DFT results

Calculations on AlB2-type VB2 (P6/mmm) (+1.5% shear strain between [0001] and [1-100]) with PET-MAD-S 1.6 (machine-learned potential) (remark: without LO-TO splitting) yield a highest Γ-point phonon frequency of 898 cm^-1.

With r²SCAN, we obtain for trigonal Ga₄B₂As₃Sb₃ (#156) (remark: doubtful: differences from other cells or methods may come from unequal k-meshes, smearings or other settings; without LO-TO splitting) a highest Γ-point phonon frequency of 607 cm^-1.

Calculations on tetragonal SiSe₂ (#122) with r²SCAN (remark: without LO-TO splitting) yield a highest Γ-point phonon frequency of 448 cm^-1. Measurements on SiSe2 (bulk chain structure of edge-sharing tetrahedra, Ibam) find a highest zone-centre phonon of 515 cm⁻¹ (Raman).

With GGA-PBEsol, we obtain for tetragonal AuCuAl₂Se₄ (#82) ([100], [001] shear strain component = +2.25%) (remark: without LO-TO splitting) a highest Γ-point phonon frequency of 360 cm^-1.

Calculations on rhombohedral InB₄P₃As₂ (#160) (at 1.5 gigapascals) with GGA-PBEsol (remark: without LO-TO splitting) yield a highest Γ-point phonon frequency of 774 cm^-1.

With SevenNet-l3i5 (machine-learned potential), we obtain for tetragonal Au₄Cr (#87) (remark: not the ground state; without LO-TO splitting) a highest Γ-point phonon frequency of 136 cm^-1.

Calculations on orthorhombic TiAgInSn (#47) with GGA-PBEsol (remark: without LO-TO splitting) yield a highest Γ-point phonon frequency of 221 cm^-1.

With r²SCAN, we obtain for monoclinic LuHOSe (#11) (remark: without LO-TO splitting) a highest Γ-point phonon frequency of 3623 cm^-1.

Calculations on Ba4BiAsO8 (Cmmm) (+1.5% uniaxial strain along [100], other dimensions held) with MACE-MPA-0 (machine-learned potential) (remark: without LO-TO splitting) yield a highest Γ-point phonon frequency of 585 cm^-1.

With GGA-PBEsol, we obtain for diamond-cubic Ge (#227) (at 2 gigapascals) (remark: without LO-TO splitting) a highest Γ-point phonon frequency of 296 cm^-1. Experimentally, Ge (diamond, Fd-3m) at ambient pressure has a highest zone-centre phonon of 300.7 cm⁻¹ (single crystal, 298 K, Raman scattering).

With HSE03, we obtain for tetragonal SrPt₂SiAl (#119) (remark: without LO-TO splitting) a highest Γ-point phonon frequency of 306 cm^-1.

With HISS, we obtain for rhombohedral BaSiF₆ (#166) (remark: without LO-TO splitting) a highest Γ-point phonon frequency of 737 cm^-1.

With GGA-PBEsol, we obtain for orthorhombic ordered Hf₀.₅Zr₁.₅Ga (#42) (remark: without LO-TO splitting) a highest Γ-point phonon frequency of 241 cm^-1.

Calculations on orthorhombic SnO (#31) ([100], [010] shear strain component = +2.25%) with rVV10 (remark: without LO-TO splitting) yield a highest Γ-point phonon frequency of 459 cm^-1.

Calculations on rhombohedral ZnSe (#160) with r²SCAN (remark: without LO-TO splitting) yield a highest Γ-point phonon frequency of 243 cm^-1. When ZnSe (zincblende, F-43m) is measured, the highest zone-centre phonon is 207 cm⁻¹ (Raman scattering).

Calculations on orthorhombic SrF₂ with PET-OMAD-S (machine-learned potential) (remark: without LO-TO splitting) yield a highest Γ-point phonon frequency of 363 cm^-1. Experimentally, SrF2 (fluorite, Fm-3m) has a highest zone-centre phonon of 383 cm⁻¹ (300 K).

With GGA-PBEsol, we obtain for orthorhombic Ta₃W₂Ti (#35) (remark: without LO-TO splitting) a highest Γ-point phonon frequency of 198 cm^-1.

Calculations on NiAuBi3 (P21/m) (+4.5% shear strain between [010] and [001]) with MACE-MPA-0 (machine-learned potential) (remark: without LO-TO splitting) yield a highest Γ-point phonon frequency of 175 cm^-1.

With r²SCAN, we obtain for orthorhombic SnO₂ (#61) (remark: without LO-TO splitting) a highest Γ-point phonon frequency of 740 cm^-1. Measurements on SnO2 (rutile, P42/mnm) find a highest zone-centre phonon of 779.5 cm⁻¹ (powder, 80 K, Raman spectroscopy).

Calculations on orthorhombic Sc₃N₂S (#71) with GGA-PBEsol (remark: without LO-TO splitting) yield a highest Γ-point phonon frequency of 496 cm^-1.

Calculations on cubic Ni₃In (#221) (+2% axial strain in the [110] direction) with r²SCAN (remark: without LO-TO splitting) yield a highest Γ-point phonon frequency of 255 cm^-1.

With SevenNet-0 (machine-learned potential), we obtain for triclinic CdGaAlSSe₃ (#1) ((001)-plane biaxial strain: -1%) (remark: without LO-TO splitting) a highest Γ-point phonon frequency of 385 cm^-1.

Calculations on V5Os (Cmmm) with r²SCAN (remark: without LO-TO splitting) yield a highest Γ-point phonon frequency of 315 cm^-1.

With GGA-PBEsol, we obtain for chalcopyrite MgSiN2 (I-42d) (at 5 GPa) (remark: without LO-TO splitting) a highest Γ-point phonon frequency of 888 cm^-1. Experimentally, MgSiN2 (wurtzite-derived orthorhombic, Pna21) at ambient pressure has a highest zone-centre phonon of 1026 cm⁻¹ (powder, Raman).

With r²SCAN, we obtain for tetragonal ScSbSe (#139) (remark: without LO-TO splitting) a highest Γ-point phonon frequency of 217 cm^-1.

With LDA, we obtain for CsK2InCl6 (R3) (remark: without LO-TO splitting) a highest Γ-point phonon frequency of 272 cm^-1.

With HSE06+D3, we obtain for HP1-SiS₂ (#14) (at 8 gigapascals) (remark: without LO-TO splitting) a highest Γ-point phonon frequency of 635 cm^-1. When SiS2 (bulk chain structure of edge-sharing tetrahedra, Ibam) at ambient pressure is measured, the highest zone-centre phonon is 630 cm⁻¹ (Raman).

Calculations on trigonal Sn₃Ge₄C (#156) (at 3 gigapascals) with SevenNet-0 (machine-learned potential) (remark: doubtful: it relaxed to a cell whose proportions differ from the given one's by over 8%; without LO-TO splitting) yield a highest Γ-point phonon frequency of 517 cm^-1.

With GGA-PBEsol, we obtain for InGa6As5Sb2 (Imm2) (at 4.5 GPa) (remark: without LO-TO splitting) a highest Γ-point phonon frequency of 277 cm^-1.

With HISS, we obtain for Ti2Ni3Al (P4/mmm) (on the lattice of Ti2Ru3Al) (remark: without LO-TO splitting) a highest Γ-point phonon frequency of 278 cm^-1.

Calculations on Mg2HgZn3Te6 (P3m1) with GGA-PBEsol (remark: without LO-TO splitting) yield a highest Γ-point phonon frequency of 284 cm^-1.

With GGA-PBEsol, we obtain for orthorhombic Sr₂HfS₄ (#55) (-1% axial strain in the [010] direction) (remark: without LO-TO splitting) a highest Γ-point phonon frequency of 331 cm^-1.